Relaxed structures from a DFT study of interstitial Co in Sc2O3 (Ia-3)

They can include metastable forms and reference structures, such as a clean host or a free molecule. Learned potentials proposed many of the starting structures, and made any amorphous part.

A periodic cell (CoO48Sc32, charge +1, net moment 2 μB), relaxed in HSE06 with forces of up to 0.14 eV/Å left:
81
Lattice="0 0 -9.8336 0 9.8336 0 9.8336 0 0" pbc="T T T"
Sc 4.899 0.044 -9.822
Sc 4.909 4.97 -9.831
Sc 9.827 4.961 -9.826
Sc 2.446 7.777 -9.832
O 3.498 1.333 -8.885
O 1.381 6.255 -8.89
O 8.452 8.579 -8.902
O 6.322 3.669 -8.839
O 8.842 1.459 -8.531
O 0.951 3.575 -8.54
O 3.613 4.039 -8.45
O 5.846 6.371 -8.537
O 3.964 8.492 -8.532
O 6.205 1.027 -8.411
O 8.539 5.92 -8.441
O 1.279 8.948 -8.442
Sc 4.798 2.505 -7.72
Sc 0.013 7.415 -7.729
Sc 2.799 0.027 -7.362
Co 7.372 2.506 -7.374
Sc 2.102 4.978 -7.371
Sc 7.016 5.076 -7.362
Sc 7.716 9.766 -7.372
Sc 0.105 2.501 -7.017
Sc 4.887 7.425 -7.003
O 1.288 0.968 -6.282
O 8.529 3.978 -6.326
O 3.62 5.892 -6.292
O 6.196 8.921 -6.296
O 3.952 1.431 -6.196
O 5.889 3.551 -6.205
O 0.936 6.347 -6.203
O 8.883 8.466 -6.196
O 8.414 1.338 -5.895
O 1.404 3.67 -5.848
O 6.281 6.258 -5.833
O 3.516 8.583 -5.843
Sc 4.906 0.042 -4.91
Sc 9.822 0.034 -4.905
Sc 2.457 2.138 -4.888
Sc 0.002 4.962 -4.915
Sc 4.904 4.96 -4.897
Sc 2.451 7.061 -4.9
Sc 7.358 7.763 -4.89
Sc 7.372 2.853 -4.804
O 6.296 1.331 -3.954
O 3.526 3.664 -3.966
O 8.445 6.246 -3.979
O 1.369 8.586 -3.972
O 0.921 1.428 -3.621
O 8.902 3.587 -3.614
O 3.973 6.34 -3.613
O 5.845 8.492 -3.613
O 3.615 0.977 -3.52
O 6.196 4.015 -3.502
O 1.283 5.892 -3.529
O 8.528 8.932 -3.525
Sc 4.89 2.495 -2.797
Sc 9.831 7.416 -2.805
Sc 2.095 0.042 -2.45
Sc 7.004 0.025 -2.453
Sc 7.722 4.98 -2.45
Sc 2.811 4.964 -2.449
Sc 0.007 2.507 -2.103
Sc 4.905 7.42 -2.094
O 8.535 0.986 -1.4
O 1.286 4.025 -1.382
O 6.203 5.903 -1.375
O 3.616 8.943 -1.369
O 5.832 1.421 -1.288
O 3.979 3.575 -1.279
O 8.887 6.345 -1.287
O 0.926 8.502 -1.286
O 8.436 3.676 -0.951
O 1.376 1.342 -0.936
O 3.529 6.255 -0.927
O 6.29 8.592 -0.922
Sc 7.362 2.153 -0.101
Sc 9.828 0.048 0
Sc 2.448 2.865 -0.011
Sc 7.369 7.073 -0.011

A periodic cell (CoO48Sc32, net moment 1 μB), relaxed in HSE06 with forces of up to 0.17 eV/Å left:
81
Lattice="0 0 -9.8336 0 9.8336 0 9.8336 0 0" pbc="T T T"
Sc 4.913 0.056 -9.819
Sc 2.475 2.851 -9.817
Sc 9.813 4.943 -9.816
Sc 4.914 4.954 -9.808
Sc 2.456 7.777 -9.819
O 3.536 1.336 -8.87
O 1.376 6.248 -8.892
O 8.464 8.555 -8.91
O 6.356 3.64 -8.828
O 8.937 1.425 -8.576
O 6.275 0.971 -8.494
O 0.967 3.575 -8.533
O 5.839 6.364 -8.528
O 3.977 8.499 -8.531
O 3.627 4.051 -8.441
O 8.527 5.9 -8.436
O 1.29 8.938 -8.441
Sc 0.006 7.396 -7.732
Sc 4.92 2.514 -7.624
Co 7.479 2.398 -7.455
Sc 2.817 0.042 -7.368
Sc 2.12 4.978 -7.364
Sc 7.734 9.759 -7.37
Sc 6.967 5.037 -7.337
Sc 0.129 2.484 -7.016
Sc 4.886 7.434 -7
O 8.488 3.959 -6.355
O 1.32 0.966 -6.277
O 3.589 5.949 -6.277
O 6.2 8.929 -6.298
O 3.959 1.423 -6.171
O 0.909 6.331 -6.203
O 8.897 8.454 -6.197
O 5.636 3.787 -6.15
O 8.483 1.317 -5.918
O 1.397 3.67 -5.844
O 6.279 6.309 -5.82
O 3.516 8.599 -5.841
Sc 9.829 0.04 -4.913
Sc 4.914 0.053 -4.912
Sc 2.47 2.154 -4.881
Sc 7.248 2.851 -4.947
Sc 9.806 4.939 -4.915
Sc 2.422 7.077 -4.907
Sc 7.365 7.777 -4.894
Sc 4.88 5.038 -4.843
O 6.28 1.332 -3.962
O 8.429 6.243 -3.981
O 1.364 8.587 -3.967
O 3.489 3.691 -3.925
O 0.935 1.427 -3.626
O 8.875 3.564 -3.644
O 3.901 6.41 -3.57
O 5.844 8.485 -3.611
O 3.614 0.986 -3.51
O 6.171 4.03 -3.487
O 1.252 5.887 -3.529
O 8.531 8.936 -3.529
Sc 4.886 2.518 -2.799
Sc 9.815 7.41 -2.806
Sc 7.002 0.025 -2.471
Sc 7.719 4.954 -2.469
Sc 2.099 0.041 -2.447
Sc 2.783 4.975 -2.428
Sc 0.008 2.508 -2.127
Sc 4.906 7.426 -2.073
O 8.546 0.973 -1.428
O 1.283 4.02 -1.371
O 6.202 5.895 -1.375
O 3.62 8.944 -1.365
O 5.837 1.424 -1.314
O 3.977 3.579 -1.263
O 8.89 6.334 -1.287
O 0.94 8.478 -1.29
O 8.44 3.66 -0.966
O 1.394 1.333 -0.942
O 3.532 6.251 -0.898
O 6.302 8.588 -0.927
Sc 7.378 2.126 -0.129
Sc 0.007 0.04 -0.007
Sc 7.371 7.051 -0.006

A periodic cell (CoO48Sc32, charge -2, net moment 1 μB), relaxed in HSE06 with forces of up to 0.15 eV/Å left:
81
Lattice="0 0 -9.8336 0 9.8336 0 9.8336 0 0" pbc="T T T"
Sc 7.394 2.078 -9.81
Sc 2.388 2.746 -9.758
Sc 4.893 4.88 -9.823
Sc 9.823 4.938 -9.817
Sc 7.364 6.99 -9.826
O 8.379 8.498 -8.964
O 3.611 1.295 -8.938
O 6.303 3.614 -8.89
O 1.396 6.2 -8.908
O 1.352 8.796 -8.651
O 4.016 8.419 -8.567
O 6.228 0.929 -8.45
O 8.911 1.377 -8.524
O 0.903 3.602 -8.517
O 5.828 6.28 -8.533
O 3.606 3.959 -8.422
O 8.515 5.838 -8.448
Sc 4.934 2.438 -7.733
Sc 0 7.467 -7.704
Co 0.538 0.272 -7.615
Sc 2.844 0.019 -7.396
Sc 7.002 4.929 -7.368
Sc 2.085 4.952 -7.377
Sc 7.772 9.792 -7.359
Sc 0.004 2.531 -6.972
Sc 4.9 7.391 -7.016
O 8.503 4.035 -6.264
O 3.611 5.86 -6.301
O 6.152 8.891 -6.291
O 1.331 1.104 -6.155
O 4.002 1.419 -6.198
O 5.841 3.538 -6.202
O 0.934 6.33 -6.205
O 8.705 8.253 -6.144
O 8.375 1.316 -5.79
O 1.391 3.709 -5.814
O 6.258 6.194 -5.843
O 3.529 8.534 -5.832
Sc 9.816 9.778 -5.035
Sc 4.902 0.015 -4.929
Sc 2.444 2.144 -4.872
Sc 7.361 2.82 -4.905
Sc 4.891 4.914 -4.913
Sc 9.811 4.954 -4.912
Sc 2.44 7.034 -4.926
Sc 7.301 7.697 -4.875
O 6.275 1.302 -3.954
O 1.363 8.533 -4.012
O 3.528 3.642 -3.941
O 8.401 6.185 -3.95
O 0.927 1.39 -3.607
O 8.885 3.538 -3.616
O 3.962 6.301 -3.62
O 5.795 8.468 -3.605
O 3.613 0.956 -3.521
O 6.187 3.978 -3.51
O 1.276 5.856 -3.518
O 8.504 8.867 -3.509
Sc 4.904 2.454 -2.784
Sc 9.803 7.381 -2.834
Sc 7.009 -0.001 -2.469
Sc 2.081 9.83 -2.501
Sc 2.792 4.9 -2.437
Sc 7.721 4.899 -2.437
Sc 0 2.45 -2.118
Sc 4.909 7.367 -2.102
O 8.514 0.968 -1.419
O 1.278 3.967 -1.37
O 6.187 5.827 -1.384
O 0.961 8.405 -1.383
O 3.628 8.882 -1.411
O 5.859 1.385 -1.283
O 3.95 3.5 -1.264
O 8.878 6.299 -1.296
O 1.389 1.28 -1
O 3.536 6.174 -0.952
O 6.299 8.52 -0.964
O 8.435 3.622 -0.923
Sc 2.465 7.701 -0.054
Sc 9.822 9.794 -0.081
Sc 4.937 9.816 0.001

A periodic cell (CoO48Sc32, charge -3), relaxed in HSE06 with forces of up to 0.10 eV/Å left:
81
Lattice="0 0 -9.8336 0 9.8336 0 9.8336 0 0" pbc="T T T"
Sc 7.399 2.076 -9.806
Sc 4.886 4.874 -9.819
Sc 9.82 4.956 -9.81
Sc 7.37 6.987 -9.819
Sc 4.945 9.814 -9.829
Sc 2.352 2.722 -9.714
O 8.375 8.496 -8.987
O 3.637 1.299 -8.95
O 6.302 3.613 -8.89
O 1.402 6.22 -8.908
O 1.4 8.843 -8.684
O 4.029 8.416 -8.568
O 6.235 0.929 -8.452
O 8.903 1.388 -8.533
O 0.886 3.642 -8.512
O 8.501 5.833 -8.46
O 5.82 6.278 -8.529
O 3.598 3.957 -8.413
Sc 4.941 2.432 -7.735
Sc 0.018 7.542 -7.684
Co 0.549 0.286 -7.62
Sc 2.833 0.039 -7.409
Sc 7.007 4.933 -7.367
Sc 2.072 4.966 -7.378
Sc 7.808 9.778 -7.358
Sc 0.027 2.496 -6.984
Sc 4.897 7.398 -7.012
O 8.502 4.038 -6.268
O 3.608 5.857 -6.298
O 6.141 8.887 -6.287
O 4.014 1.423 -6.198
O 5.842 3.536 -6.202
O 0.941 6.338 -6.198
O 1.364 1.1 -6.145
O 8.652 8.171 -6.132
O 8.362 1.312 -5.777
O 1.395 3.711 -5.81
O 6.245 6.184 -5.838
O 3.528 8.531 -5.825
Sc 9.815 9.748 -5.104
Sc 4.902 0.015 -4.937
Sc 2.441 2.141 -4.867
Sc 7.369 2.817 -4.91
Sc 4.887 4.907 -4.915
Sc 9.809 4.953 -4.923
Sc 2.442 7.034 -4.925
Sc 7.282 7.682 -4.857
O 6.274 1.303 -3.95
O 1.359 8.525 -4.019
O 3.529 3.642 -3.933
O 8.396 6.17 -3.943
O 0.93 1.399 -3.61
O 8.885 3.538 -3.617
O 3.965 6.295 -3.616
O 5.775 8.477 -3.597
O 3.613 0.954 -3.52
O 6.185 3.974 -3.507
O 1.274 5.85 -3.515
O 8.49 8.849 -3.499
Sc 4.902 2.45 -2.778
Sc 9.798 7.386 -2.836
Sc 2.069 9.83 -2.513
Sc 7.013 9.832 -2.468
Sc 2.788 4.892 -2.427
Sc 7.72 4.895 -2.433
Sc 0.003 2.449 -2.124
Sc 4.907 7.368 -2.097
O 8.516 0.976 -1.424
O 1.275 3.97 -1.362
O 6.183 5.822 -1.383
O 0.96 8.403 -1.391
O 3.628 8.883 -1.418
O 5.861 1.382 -1.283
O 3.952 3.497 -1.26
O 8.875 6.301 -1.301
O 1.398 1.286 -1.024
O 3.537 6.169 -0.954
O 6.298 8.517 -0.967
O 8.433 3.627 -0.925
Sc 2.464 7.708 -0.06
Sc 0.013 9.823 -0.056

A periodic cell (CoO48Sc32, charge +5, net moment 2 μB), relaxed in HSE06 with forces of up to 0.15 eV/Å left:
81
Lattice="0 0 -9.8336 0 9.8336 0 9.8336 0 0" pbc="T T T"
Sc 5.009 4.891 -9.826
Sc 7.338 6.988 -9.831
O 6.309 3.62 -8.895
O 1.419 6.215 -8.902
O 8.399 8.473 -8.873
O 3.222 1.29 -8.83
Co 1.23 1.253 -8.621
O 9.149 1.269 -8.556
O 5.865 6.29 -8.55
O 1.286 9.195 -8.588
O 6.218 0.962 -8.468
O 1.063 3.121 -8.533
O 3.648 4.004 -8.502
O 3.971 8.447 -8.535
O 8.575 5.804 -8.447
Sc 4.924 2.487 -7.687
Sc 9.771 7.3 -7.695
Sc 7.005 4.922 -7.361
Sc 2.17 4.921 -7.32
Sc 2.976 9.718 -7.25
Sc 7.723 9.793 -7.348
Sc 4.952 7.335 -7.017
Sc 9.686 2.573 -6.874
O 1.295 1.029 -6.677
O 3.625 5.828 -6.286
O 6.226 8.881 -6.322
O 3.996 1.346 -6.204
O 5.826 3.527 -6.218
O 8.48 4.035 -6.248
O 0.951 6.299 -6.233
O 8.91 8.441 -6.214
O 8.439 1.299 -5.855
O 1.34 3.628 -5.856
O 6.297 6.201 -5.857
O 3.592 8.483 -5.797
Sc 2.49 2.135 -4.935
Sc 7.332 2.821 -4.889
Sc 4.937 4.914 -4.91
Sc 9.812 4.945 -4.901
Sc 2.454 7 -4.917
Sc 7.382 7.701 -4.938
Sc 4.959 9.832 -4.914
Sc 9.769 9.802 -4.885
O 6.299 1.294 -3.976
O 3.515 3.603 -4.028
O 8.431 6.21 -3.965
O 1.388 8.548 -4.036
O 0.973 1.369 -3.622
O 8.881 3.53 -3.614
O 1.277 5.853 -3.552
O 3.953 6.286 -3.558
O 5.889 8.439 -3.645
O 3.63 0.924 -3.535
O 6.2 3.973 -3.535
O 8.552 8.906 -3.54
Sc 9.827 7.342 -2.86
Sc 4.92 2.453 -2.843
Sc 2.766 4.865 -2.569
Sc 2.137 9.76 -2.572
Sc 7 0.023 -2.511
Sc 7.694 4.921 -2.482
Sc 5.001 7.418 -2.198
Sc 9.783 2.491 -2.126
O 8.472 0.979 -1.447
O 4.043 3.61 -1.366
O 1.303 3.948 -1.389
O 6.165 5.89 -1.402
O 0.939 8.437 -1.36
O 3.639 8.807 -1.407
O 5.802 1.394 -1.281
O 8.889 6.313 -1.293
O 6.331 8.565 -0.951
O 8.442 3.638 -0.937
O 3.336 6.177 -0.908
O 1.256 1.279 -0.641
Sc 9.54 9.594 -0.261
Sc 7.308 2.133 -0.058
Sc 2.62 2.952 -0.131
Sc 9.794 4.968 -0.093
Sc 2.422 7.829 -0.001
Sc 4.973 9.773 -0.026

A periodic cell (CoO48Sc32, charge +2, net moment 1 μB), relaxed in HSE06:
81
Lattice="0 0 -9.8336 0 9.8336 0 9.8336 0 0" pbc="T T T"
O 3.535 1.288 -8.907
O 6.29 3.611 -8.931
O 1.402 6.205 -8.889
O 8.318 8.501 -8.75
O 8.903 1.398 -8.551
O 5.893 6.337 -8.579
O 3.95 8.437 -8.563
O 0.946 3.536 -8.54
O 3.632 3.981 -8.465
O 1.287 8.914 -8.469
O 6.21 0.96 -8.447
O 8.488 5.997 -8.308
Sc 4.897 2.448 -7.747
Sc 0.155 7.395 -7.698
Sc 2.813 0.016 -7.39
Sc 7.739 0.15 -7.364
Sc 7.03 4.754 -7.4
Sc 2.123 4.889 -7.374
Co 7.385 7.369 -7.382
Sc 4.781 7.343 -7.066
Sc 0.039 2.457 -7.017
O 6.281 8.741 -6.456
O 1.304 0.923 -6.299
O 8.559 3.945 -6.317
O 3.649 5.824 -6.295
O 3.989 1.369 -6.224
O 5.866 3.506 -6.212
O 0.986 6.301 -6.2
O 8.877 8.402 -6.185
O 6.451 6.237 -6.014
O 1.4 3.617 -5.857
O 3.534 8.534 -5.875
O 8.48 1.294 -5.834
Sc 4.898 0.003 -4.919
Sc 2.469 2.095 -4.923
Sc 7.396 2.801 -4.903
Sc 0.014 4.909 -4.92
Sc 4.921 4.879 -4.913
Sc 2.474 7.011 -4.893
Sc 0.025 9.825 -4.901
Sc 7.412 7.719 -4.78
O 6.307 1.276 -4.008
O 3.561 3.619 -4.001
O 1.407 8.531 -3.968
O 8.457 6.195 -3.949
O 5.856 8.452 -3.655
O 3.644 0.918 -3.557
O 0.956 1.38 -3.623
O 8.909 3.524 -3.625
O 4.007 6.284 -3.644
O 6.226 3.966 -3.542
O 1.307 5.845 -3.531
O 8.563 8.883 -3.497
Sc 4.926 2.45 -2.823
Sc 0.037 7.362 -2.798
Sc 2.113 0.001 -2.464
Sc 7.025 0.02 -2.468
Sc 2.822 4.904 -2.467
Sc 7.744 4.884 -2.462
Sc 0.009 2.455 -2.107
Sc 4.899 7.377 -2.132
O 8.543 0.939 -1.388
O 1.291 3.987 -1.373
O 6.206 5.855 -1.433
O 3.628 8.893 -1.4
O 5.86 1.381 -1.305
O 3.98 3.525 -1.307
O 8.913 6.286 -1.275
O 0.929 8.454 -1.286
O 3.529 6.207 -0.963
O 6.313 8.543 -0.981
O 1.375 1.286 -0.929
O 8.462 3.629 -0.922
Sc 7.358 7.019 -0.15
Sc 0.014 0.026 -0.018
Sc 7.374 2.104 -0.027
Sc 2.467 2.81 -0.007
Sc 0.037 4.902 -0.01
Sc 4.911 4.913 -0.028
Sc 2.463 7.727 -0.037
Sc 4.921 9.829 -0.01

A periodic cell (CoO48Sc32, charge +2, net moment 3 μB), relaxed in HSE06 with forces of up to 0.11 eV/Å left:
81
Lattice="0 0 -9.8336 0 9.8336 0 9.8336 0 0" pbc="T T T"
O 3.538 1.292 -8.909
O 6.296 3.628 -8.924
O 1.426 6.202 -8.893
O 8.368 8.528 -8.813
O 8.894 1.411 -8.552
O 3.955 8.438 -8.557
O 6.211 0.966 -8.451
O 0.957 3.528 -8.537
O 3.644 3.991 -8.46
O 5.954 6.386 -8.538
O 1.295 8.912 -8.47
O 8.544 5.939 -8.365
Sc 4.896 2.453 -7.745
Sc 0.178 7.377 -7.728
Sc 2.811 0.022 -7.393
Sc 7.727 0.158 -7.373
Sc 7.043 4.746 -7.39
Sc 2.125 4.883 -7.371
Co 7.385 7.369 -7.382
Sc 0.04 2.451 -7.02
Sc 4.758 7.362 -7.036
O 6.226 8.8 -6.399
O 1.292 0.913 -6.304
O 8.559 3.938 -6.312
O 3.641 5.827 -6.293
O 3.979 1.377 -6.227
O 5.875 3.494 -6.213
O 0.98 6.3 -6.207
O 8.814 8.351 -6.226
O 6.4 6.21 -5.951
O 1.397 3.613 -5.855
O 3.51 8.536 -5.871
O 8.472 1.278 -5.839
Sc 4.904 0.007 -4.931
Sc 2.464 2.091 -4.921
Sc 7.394 2.792 -4.896
Sc 0.013 4.906 -4.917
Sc 4.932 4.886 -4.911
Sc 2.468 7.004 -4.89
Sc 0.017 9.815 -4.91
Sc 7.37 7.71 -4.756
O 6.306 1.276 -4.001
O 3.552 3.618 -3.996
O 8.452 6.193 -3.952
O 1.391 8.524 -3.977
O 3.634 0.921 -3.551
O 0.942 1.367 -3.63
O 8.911 3.52 -3.626
O 4.007 6.291 -3.639
O 5.843 8.457 -3.639
O 6.228 3.963 -3.538
O 1.307 5.843 -3.535
O 8.552 8.879 -3.511
Sc 4.922 2.453 -2.825
Sc 0.035 7.357 -2.806
Sc 7.023 0.026 -2.464
Sc 2.832 4.909 -2.465
Sc 7.747 4.878 -2.466
Sc 2.106 9.829 -2.464
Sc 0.013 2.453 -2.105
Sc 4.901 7.379 -2.125
O 8.542 0.941 -1.392
O 1.302 3.984 -1.379
O 6.218 5.86 -1.419
O 3.631 8.895 -1.395
O 5.858 1.385 -1.304
O 3.994 3.536 -1.3
O 8.927 6.281 -1.291
O 0.928 8.448 -1.292
O 3.545 6.216 -0.952
O 6.316 8.545 -0.978
O 1.383 1.286 -0.935
O 8.464 3.628 -0.929
Sc 7.399 7.028 -0.174
Sc 0.004 0.018 -0.018
Sc 4.922 0 -0.012
Sc 7.374 2.113 -0.035
Sc 2.472 2.814 -0.009
Sc 0.032 4.898 0
Sc 4.918 4.922 -0.022
Sc 2.466 7.735 -0.04

A periodic cell (CoO48Sc32, charge +5), relaxed in DD-RSH-CAM with forces of up to 0.18 eV/Å left:
81
Lattice="0 0 -9.8336 0 9.8336 0 9.8336 0 0" pbc="T T T"
Sc 5.014 4.888 -9.826
Sc 2.414 7.832 -9.822
O 6.3 3.613 -8.896
O 1.397 6.216 -8.898
O 8.397 8.478 -8.876
O 3.234 1.299 -8.833
Co 1.236 1.244 -8.582
O 5.863 6.286 -8.551
O 1.278 9.156 -8.579
O 6.23 0.965 -8.483
O 9.158 1.266 -8.547
O 1.033 3.177 -8.535
O 3.643 4.007 -8.507
O 8.56 5.814 -8.457
O 3.964 8.461 -8.526
Sc 4.927 2.487 -7.688
Sc 9.773 7.295 -7.698
Sc 7.008 4.922 -7.364
Sc 2.162 4.929 -7.319
Sc 7.713 9.79 -7.342
Sc 2.964 9.717 -7.229
Sc 4.955 7.337 -7.018
Sc 9.716 2.575 -6.839
O 1.305 1.005 -6.529
O 8.485 4.03 -6.251
O 3.623 5.836 -6.287
O 6.232 8.881 -6.326
O 4.003 1.342 -6.216
O 5.833 3.534 -6.224
O 0.954 6.296 -6.234
O 8.909 8.448 -6.224
O 8.438 1.304 -5.863
O 6.297 6.204 -5.864
O 1.344 3.636 -5.841
O 3.603 8.481 -5.796
Sc 4.973 0.005 -4.924
Sc 2.483 2.117 -4.93
Sc 7.331 2.825 -4.895
Sc 4.934 4.917 -4.914
Sc 9.809 4.954 -4.902
Sc 2.464 6.993 -4.916
Sc 7.391 7.708 -4.947
Sc 9.791 9.814 -4.906
O 6.302 1.302 -3.98
O 3.525 3.596 -4.026
O 8.432 6.217 -3.969
O 1.388 8.532 -4.043
O 5.905 8.453 -3.66
O 3.635 0.914 -3.556
O 0.984 1.352 -3.569
O 8.874 3.541 -3.62
O 1.276 5.856 -3.558
O 8.558 8.908 -3.551
O 6.198 3.974 -3.543
O 3.951 6.276 -3.549
Sc 9.817 7.344 -2.862
Sc 4.921 2.451 -2.848
Sc 2.766 4.859 -2.586
Sc 2.167 9.716 -2.605
Sc 7.014 0.029 -2.524
Sc 7.686 4.93 -2.491
Sc 5.022 7.434 -2.227
Sc 9.76 2.514 -2.145
O 8.479 0.979 -1.432
O 4.032 3.602 -1.367
O 1.301 3.949 -1.396
O 6.151 5.9 -1.402
O 0.943 8.444 -1.37
O 3.639 8.776 -1.397
O 5.806 1.387 -1.291
O 8.877 6.312 -1.297
O 8.43 3.644 -0.953
O 6.334 8.566 -0.967
O 3.306 6.128 -0.851
O 1.255 1.297 -0.667
Sc 9.538 9.57 -0.265
Sc 7.295 2.14 -0.075
Sc 2.611 2.977 -0.12
Sc 9.785 4.966 -0.085
Sc 7.333 6.992 -0.001
Sc 4.972 9.767 -0.035

A periodic cell (CoO48Sc32, charge +4, net moment 1 μB), relaxed in DD-RSH-CAM with forces of up to 0.14 eV/Å left:
81
Lattice="0 0 -9.8336 0 9.8336 0 9.8336 0 0" pbc="T T T"
O 3.538 1.293 -8.901
O 6.293 3.651 -8.932
O 1.398 6.195 -8.886
O 8.207 8.477 -8.691
O 8.89 1.384 -8.558
O 3.918 8.437 -8.567
O 0.958 3.523 -8.545
O 3.641 3.996 -8.482
O 6.074 6.538 -8.488
O 1.266 8.919 -8.472
O 6.2 1.004 -8.449
O 8.492 6.057 -8.207
Sc 4.88 2.465 -7.739
Sc 0.227 7.368 -7.691
Sc 2.802 0.035 -7.391
Sc 7.696 0.214 -7.382
Sc 7.074 4.69 -7.382
Sc 2.133 4.87 -7.373
Co 7.385 7.369 -7.382
Sc 4.708 7.37 -7.072
Sc 0.056 2.439 -7.025
O 6.278 8.681 -6.555
O 1.295 0.908 -6.282
O 8.57 3.901 -6.315
O 3.669 5.818 -6.291
O 8.695 8.2 -6.275
O 3.978 1.381 -6.219
O 5.879 3.52 -6.206
O 1.018 6.302 -6.196
O 6.561 6.261 -6.073
O 1.397 3.612 -5.863
O 3.538 8.544 -5.877
O 8.476 1.254 -5.831
Sc 4.848 0.031 -4.875
Sc 2.46 2.106 -4.928
Sc 7.395 2.787 -4.881
Sc 4.878 4.831 -4.885
Sc 0.019 4.901 -4.913
Sc 2.48 7.013 -4.878
Sc 0.046 0.042 -4.845
Sc 7.386 7.678 -4.706
O 6.284 1.279 -4.01
O 3.55 3.61 -3.982
O 1.396 8.53 -3.975
O 8.451 6.183 -3.914
O 5.835 8.459 -3.667
O 0.95 1.368 -3.622
O 8.904 3.525 -3.623
O 4.012 6.271 -3.639
O 3.626 0.934 -3.548
O 6.223 3.963 -3.536
O 1.308 5.851 -3.537
O 8.56 8.873 -3.535
Sc 4.933 2.446 -2.811
Sc 0.049 7.359 -2.799
Sc 7.029 0.039 -2.48
Sc 2.813 4.918 -2.471
Sc 7.741 4.866 -2.45
Sc 2.122 9.82 -2.459
Sc 0.004 2.459 -2.12
Sc 4.887 7.379 -2.132
O 8.547 0.942 -1.394
O 1.31 3.971 -1.382
O 6.21 5.865 -1.395
O 3.628 8.887 -1.394
O 5.866 1.379 -1.307
O 3.985 3.537 -1.308
O 8.934 6.28 -1.263
O 0.923 8.468 -1.292
O 3.54 6.208 -0.955
O 6.318 8.555 -1.016
O 1.385 1.294 -0.948
O 8.486 3.626 -0.921
Sc 7.383 7.059 -0.224
Sc 0.088 4.875 -0.056
Sc 4.89 4.862 -0.086
Sc 2.454 7.726 -0.052
Sc 4.916 0.004 -0.017
Sc 0.059 0.073 -0.045
Sc 7.375 2.118 -0.049
Sc 2.475 2.798 -0.003

A periodic cell (CoO48Sc32, charge +1, net moment 2 μB), relaxed in DD-RSH-CAM:
81
Lattice="0 0 -9.8336 0 9.8336 0 9.8336 0 0" pbc="T T T"
Sc 4.9 0.039 -9.823
Sc 4.911 4.971 -9.829
Sc 9.822 4.96 -9.825
Sc 2.451 7.773 -9.831
O 3.506 1.337 -8.884
O 1.374 6.256 -8.888
O 8.455 8.578 -8.898
O 6.318 3.664 -8.846
O 8.847 1.453 -8.529
O 0.951 3.579 -8.532
O 3.609 4.033 -8.456
O 5.85 6.366 -8.533
O 3.962 8.498 -8.528
O 6.205 1.022 -8.417
O 8.532 5.92 -8.441
O 1.282 8.941 -8.449
Sc 4.799 2.508 -7.722
Sc 0.011 7.413 -7.727
Sc 2.795 0.027 -7.366
Co 7.369 2.504 -7.37
Sc 2.106 4.979 -7.37
Sc 7.01 5.072 -7.362
Sc 7.721 9.767 -7.371
Sc 0.102 2.497 -7.012
Sc 4.888 7.425 -7.009
O 1.292 0.972 -6.279
O 8.527 3.982 -6.318
O 3.619 5.897 -6.286
O 6.2 8.918 -6.293
O 3.949 1.426 -6.202
O 5.887 3.552 -6.206
O 0.938 6.34 -6.207
O 8.884 8.473 -6.202
O 8.416 1.341 -5.887
O 1.394 3.669 -5.852
O 6.278 6.262 -5.836
O 3.526 8.583 -5.847
Sc 4.91 0.047 -4.91
Sc 9.822 0.034 -4.905
Sc 2.456 2.144 -4.891
Sc 0.001 4.965 -4.91
Sc 4.904 4.956 -4.901
Sc 2.449 7.065 -4.905
Sc 7.364 7.767 -4.892
Sc 7.371 2.857 -4.8
O 6.292 1.337 -3.95
O 3.53 3.662 -3.962
O 8.446 6.251 -3.973
O 1.367 8.584 -3.97
O 0.927 1.423 -3.619
O 8.898 3.59 -3.61
O 3.969 6.334 -3.614
O 5.847 8.496 -3.613
O 3.613 0.984 -3.527
O 6.201 4.02 -3.505
O 1.287 5.9 -3.534
O 8.527 8.931 -3.529
Sc 4.893 2.5 -2.797
Sc 9.829 7.42 -2.805
Sc 2.095 0.042 -2.45
Sc 7.008 0.026 -2.456
Sc 2.804 4.963 -2.451
Sc 7.726 4.979 -2.444
Sc 0.007 2.505 -2.104
Sc 4.903 7.42 -2.096
O 8.532 0.986 -1.395
O 1.286 4.022 -1.374
O 6.206 5.907 -1.372
O 3.613 8.94 -1.367
O 5.835 1.415 -1.292
O 3.973 3.582 -1.282
O 8.887 6.343 -1.288
O 0.931 8.504 -1.287
O 8.441 3.667 -0.951
O 1.371 1.343 -0.938
O 3.533 6.254 -0.932
O 6.287 8.587 -0.929
Sc 7.362 2.146 -0.102
Sc 9.829 0.047 -0.001
Sc 2.443 2.861 -0.01
Sc 7.37 7.072 -0.009
